KLaRu2O6 (No. 12) was studied in r2SCAN, where its volume equals 17 A^3/atom.
N2S3O2 (C2/c) was studied in r²SCAN+D3(BJ), where its volume equals 17 A^3/atom.
Within PBEsol, RuCo2CuAl4 (No. 139) (-0.75% isotropic strain within the (001) plane) is found to have a volume of 12 A^3/atom.
Within r2SCAN, MoCr2Ge (No. 40) is found to have a volume of 13 A^3/atom.
ErZrCo2 (No. 225) (+1.5% isotropic strain within the (110) plane) was studied in PBEsol, where its volume equals 16 A^3/atom.
Within PBEsol, SrAu3Al2 (No. 191) is found to have a volume of 20 A^3/atom.
Ag2SiSeTe2 (Cmc21) (+0.8% biaxial strain in the (100) plane) was studied in r2SCAN, where its volume equals 29 A^3/atom.
Experiment gives MnF2 (P42/mnm) a volume of 13.10 Å³/atom (diffraction). MnF2 (No. 139) was studied in HSE06, where its volume equals 12 A^3/atom.